rock-salt PbTe [Fm-3m] (-1% biaxial strain in the (001) plane) was studied in PBEsol, where its mean atomic volume equals 32.8 Å^3/atom. In the lab, unstrained PbTe (Fm-3m) shows a volume of 33.61 Å³/atom (298 K, diffraction). K2AuAs [Cmcm, orthorhombic] ((001) biaxial strain, ε = -2%) was studied in PBEsol, where its lowest Γ-point phonon frequency excluding acoustic modes (imaginary reported as negative) equals 45.67 cm-1. Within PBE, cubic cadmium difluoride (lattice fixed to that of CaF2) is found to have a computed smallest valence-to-conduction band gap at the same k-point of 3.401 eV. Experiment gives unstrained CdF2 (Fm-3m) a smallest direct gap of 8.7 eV. Within PBEsol, wurtzite boron monoarsenide [P63mc, hexagonal] ((0001) biaxial strain, ε = -1.2%) is found to have a strain-induced change in total energy of 4.941 meV atom⁻¹ and a direction-averaged in-plane stress σ_ip (positive for tension) of -4.896 GPa.